First-principles data

We ran hybrid DFT (HSE06) on rhombohedral BaBiO₃ (remark: doubtful: the cell's symmetry or starting geometry may have kept it from a lower structure) and found that its calculated band gap is 1.00 eV.

We ran SevenNet-0 (machine-learned potential) on In₃SbSe₂ (Immm) (at 0.5 GPa) and found that its lowest optical phonon at the zone centre (negative if imaginary) is -50.57 cm⁻¹.

We ran DFT (PBEsol) on NaLiCdO₂ (C2/m) and found that its lowest optical phonon at the zone centre (negative if imaginary) is 47.57 cm⁻¹.

When Hf₂Si₃C₅ (Imm2) is calculated with rVV10+SOC (remark: doubtful: it includes the strain energy of another functional's geometry), the formation energy is -0.11 eV per atom.

We ran DFT (r2SCAN) on NbW2C (Cmcm) and found that its density of states within about 0.2 eV of the Fermi level is 0.534 states/eV per atom.

We ran DFT (PBEsol) on Ge₃Si (P4̄m2) (at 2 GPa) and found that its volume is 21.4 Å³ per atom.

We ran hybrid DFT (HSE06) on Pd2Cd5Au (Cmmm) and found that its lowest optical phonon at the zone centre (negative if imaginary) is 23.15 cm⁻¹.

We ran HSE12s on Mg₂SnGeN₄ (Pmn2₁) and found that its calculated band gap is 2.93 eV.

We ran DFT (LDA) on Zr₃S₄Se₂ (P3m1) and found that its calculated band gap is 0.47 eV.

When Hg₄SSeTe₂ (I4̄2m) (+2.4% uniaxial strain along [110]) is calculated with DFT (r2SCAN), the energy relative to the unstrained cell is 2.179 meV/atom and the uniaxial stress, positive in tension is 0.929 GPa.

When TaTiWMo (F-43m) is calculated with MS2, the volume is 16.0 Å³ per atom.

We ran hybrid DFT (HSE06) on YLuPSbO₈ (I4̄m2) and found that its calculated smallest direct gap is 4.779 eV.

We ran DFT (LDA) on TiCu2Al (Fm-3m) (-0.8% biaxial strain in the (001) plane) and found that its volume is 12.8 Å³ per atom. When unstrained TiCu2Al (Fm-3m) is measured, the volume is 13.66 Å³/atom (diffraction).

We ran PET-OMat-S (machine-learned potential) on K₂CaZnSTe₂ (Cm) and found that its volume is 34.6 Å³ per atom.

We ran PBEsol+D3(BJ) on InSbS3 (Cmc21) (+1.2% uniaxial strain along [010]) and found that its volume is 22.3 Å³ per atom.

When ScIn₃AlN₅ (R3m) is calculated with SevenNet-l3i5 (machine-learned potential), the formation energy is -0.50 eV per atom.

When Li₂MgBr₄ (Cmmm) (+0.75% shear strain between [100] and [001]) is calculated with rVV10 (remark: without LO-TO splitting), the highest zone-center phonon is 335 cm⁻¹.

When B19 WIr (Pmma) (-0.75% biaxial strain in the (010) plane) is calculated with DFT (PBEsol), the density of states within about 0.2 eV of the Fermi level is 0.597 states/eV per atom, the mean Fermi velocity is 5.945 10⁵ m/s, the energy relative to the unstrained cell is 4.047 meV/atom and the mean in-plane stress, positive in tension is -6.062 GPa.

We ran hybrid DFT (HSE06) on InAl₃P₃Sb (Amm2) and found that its electron effective mass is 0.30 electron masses.

When HfNi2Cu (I-4m2) is calculated with DFT (PBEsol), the lowest optical phonon at the zone centre (negative if imaginary) is 145.0 cm⁻¹, the resistivity from phonons at 300 K (in the basal plane) is 5.840 μΩ cm, the resistivity from phonons at 300 K (along c) is 13.01 μΩ cm, the electron-phonon coupling constant λ is 0.123 and the electrons' mean free path at 300 K is 21.77 nm.

We ran DFT (r2SCAN) on Mg₂GaPN₄ (Pmn2₁) (+1.6% biaxial strain in the (001) plane) and found that its static dielectric constant is 9.2.

We ran DD-RSH-CAM on LiSrP (P-6m2) and found that its calculated band gap is 1.65 eV.

We ran HISS on FeCoNi2 (P4/mmm) (+1% biaxial strain in the (001) plane) (remark: doubtful: it relaxed to a cell whose proportions differ from the given one's by over 8%) and found that its calculated band gap is 0.00 eV.

We ran DFT (r2SCAN) on CdAgCu (I4mm) and found that its volume is 16.2 Å³ per atom.

We ran r²SCAN+D3(BJ) on Sr₂Au (Pnnm) and found that its density of states within about 0.2 eV of the Fermi level is 0.591 states/eV per atom.

When Ta₂WMoC₄ (P3m1) is calculated with DFT (LDA), the density of states within about 0.2 eV of the Fermi level is 0.635 states/eV per atom.

When HfZrAsP (P6̄m2) is calculated with hybrid DFT (HSE06), the density of states within about 0.2 eV of the Fermi level is 0.197 states/eV per atom.

We ran hybrid DFT (HSE06) on CsRbLi4Cl6 (C2/m) and found that its calculated band gap is 6.54 eV.

When Pb₄Hg₂Se₄TeS (Cm) is calculated with HSE12, the electron effective mass is 0.25 electron masses.

When Ni₂Cu₂Al (I4/mmm) is calculated with OFR2, the density of states within about 0.2 eV of the Fermi level is 0.431 states/eV per atom.

We ran DFT (PBEsol) on HfSn2GeO8 (Cmmm) and found that its transverse speed of sound in a polycrystal is 3.689 km/s and its elastic Debye temperature is 542.2 K.

When K₂MgGeO₄ (I4̄) is calculated with DFT (LDA), the formation energy is -2.32 eV per atom.